monoclinic Ni3Sn4 (C2/m, monoclinic), at 6 GPa
functional: WC
electronic density of states near the Fermi level (within about 0.2 eV): 0.403 states/eV per atom

cubic Ni7Pd (Fm-3m, cubic)
functional: revPBE
electronic density of states near the Fermi level (within about 0.2 eV): 1.562 states/eV per atom
spin polarization near the Fermi level: -79.66 %
maximum local spin moment: 0.740 μB

rock-salt HfN (Fm-3m)
functional: LAK
electronic density of states near the Fermi level (within about 0.2 eV): 0.298 states/eV per atom

B1 titanium carbide, +1.5% biaxial strain in the (001) plane
functional: LAK
electronic density of states near the Fermi level (within about 0.2 eV): 0.122 states/eV per atom
strain energy per atom: 8.865 meV per atom
average in-plane stress (σ_xx + σ_yy)/2 (tensile > 0): 8.643 GPa

rhombohedral V2RuCoSi2 (R-3m, rhombohedral), -0.5% biaxial strain in the (0001) plane
functional: LDA
electronic density of states near the Fermi level (within about 0.2 eV): 0.956 states/eV per atom

orthorhombic Ti3Co2NiSi3 (Amm2, orthorhombic), +2.25% biaxial strain in the (001) plane, other dimensions held
functional: GGA-PBE
electronic density of states near the Fermi level (within about 0.2 eV): 0.801 states/eV per atom
strain energy per atom: 16.79 meV per atom
average in-plane stress (σ_xx + σ_yy)/2 (tensile > 0): 8.692 GPa

trigonal TaWN2 (P3m1, trigonal), +1.6% biaxial strain in the (0001) plane, other dimensions held
functional: GGA-PBEsol
electronic density of states near the Fermi level (within about 0.2 eV): 0.637 states/eV per atom
strain energy per atom: 10.16 meV per atom
average in-plane stress (σ_xx + σ_yy)/2 (tensile > 0): 7.883 GPa

trigonal Pt2ZrS5Se (P3m1, trigonal)
functional: PBE+D3(BJ)
electronic density of states near the Fermi level (within about 0.2 eV): 0.135 states/eV per atom

tetragonal Ru2Co2PtAl5 (P4mm, tetragonal), +2.4% uniaxial strain along [001], other dimensions held
functional: GGA-PBE
electronic density of states near the Fermi level (within about 0.2 eV): 0.419 states/eV per atom
spin polarization near the Fermi level: 6.32 %
maximum local spin moment: 0.375 μB
strain energy per atom: 6.902 meV per atom
uniaxial normal stress (compression negative): 7.026 GPa

monoclinic InNbS2Se2 (Pm, monoclinic), +1.5% uniaxial strain along [001]
functional: PBE+D3(BJ)
remark: doubtful
electronic density of states near the Fermi level (within about 0.2 eV): 0.226 states/eV per atom

orthorhombic ordered W1.5Mo1.5BP (Amm2, orthorhombic), -2% biaxial strain in the (001) plane
functional: GGA-PBE
electronic density of states near the Fermi level (within about 0.2 eV): 0.546 states/eV per atom
strain energy per atom: 13.84 meV per atom
average in-plane stress (σ_xx + σ_yy)/2 (tensile > 0): -8.255 GPa

hcp Co (P63/mmc), +2% uniaxial strain along [0001], other dimensions held
functional: GGA-PBE
electronic density of states near the Fermi level (within about 0.2 eV): 0.861 states/eV per atom
average band velocity magnitude at E_F: 3.753 10⁵ m/s
spin polarization near the Fermi level: -66.46 %
maximum local spin moment: 1.693 μB
measured: unstrained Co (P63/mmc): ordered moment = 1.71 μB (powder, for Co)

rock-salt ZrS (Fm-3m)
functional: r²SCAN
electronic density of states near the Fermi level (within about 0.2 eV): 0.594 states/eV per atom
average band velocity magnitude at E_F: 8.667 10⁵ m/s

alpha-calcium, at 2 GPa
functional: GGA-PBEsol
electronic density of states near the Fermi level (within about 0.2 eV): 1.200 states/eV per atom
average band velocity magnitude at E_F: 3.240 10⁵ m/s
free-carrier plasma energy averaged over all directions: 3.400 eV
directionally averaged resistivity–mean free path product: 12.91 10⁻¹⁶ Ω m²

hexagonal Ti2SiPb (P-6m2, hexagonal), -1% biaxial strain in the (0001) plane
functional: GGA-PBEsol
electronic density of states near the Fermi level (within about 0.2 eV): 0.728 states/eV per atom
strain energy per atom: 1.721 meV per atom
average in-plane stress (σ_xx + σ_yy)/2 (tensile > 0): -1.089 GPa

monoclinic TaNb3VN5 (Cm, monoclinic)
functional: GGA-PBEsol
electronic density of states near the Fermi level (within about 0.2 eV): 0.128 states/eV per atom